Computed values

L11 AgPt (R-3m, no. 166), Li substituting for Ag (Li(Ag)), Li doping level: 6.25%; vdW-DF2; density of states within about 0.4 eV of the Fermi level: 0.466 states/eV per atom
monoclinic C4HfMoZr2 (Cm, no. 8); PET-OMAD-S (machine-learned potential); volume: 11.8 Å³/atom
WO2Cl2 (Pmc21), sheet, 1 layer; HSE06@PBE; computed band gap: 3.32 eV [observed: bulk WO2Cl2 (Cc): band gap = 2.8 eV (UV-vis diffuse reflectance)]
tetragonal Al3AsP2 (I-4m2, no. 119), (100) face, t_film = 7.9 Å; r2SCAN+D3(BJ); electron affinity: 4.26 eV
monoclinic ordered Sn0.2Ge0.4Si0.4 (Cm, no. 8), P substituting for Si (P(Si)) (site 3 of 4), substitution level 1/12; DFT-r2SCAN (remark: doubtful); substitution energy: 0.36 eV
monoclinic ordered In0.5Ga0.5As (Cm, no. 8), (010) face, t_film = 10.5 Å; DFT-PBE; ionization potential: 4.89 eV
InGaAlN3 (P21), (001) surface, 4.9 Å film; SCAN (remark: doubtful: it includes the strain energy of another functional's geometry); surface energy: 2.24 J/m2
zinc-blende InP (F-43m, no. 216), (110) face, t_film = 4.2 Å; HSE06@PBE; computed band gap: 2.46 eV [observed: bulk InP (zincblende, F-43m): band gap = 1.41 eV (0 K)]
monoclinic AsLiSe2 (C2/m, no. 12), neutral Li-site vacancy (V(Li)), 32 atoms per supercell, pure elements as reference; DFT-PBE (remark: doubtful: it includes the strain energy of another functional's geometry); formation energy: 2.76 eV
FeNi3, film, in (111) orientation,, approximately 8 Å thick, with Pd on the outermost Ni sites; DFT-PBEsol (remark: doubtful); work function: 5.26 eV
tetragonal Ru2TaTi (P4/mmm, no. 123), (110) face, t_film = 4.3 Å; DFT-r2SCAN; surface energy: 2.36 J/m2
InAlN2 (P3m1), neutral In vacancy, 36-atom cell; DFT-r2SCAN; net spin moment of the cell: 3.001 μB; largest spin moment on one atom: 0.528 μB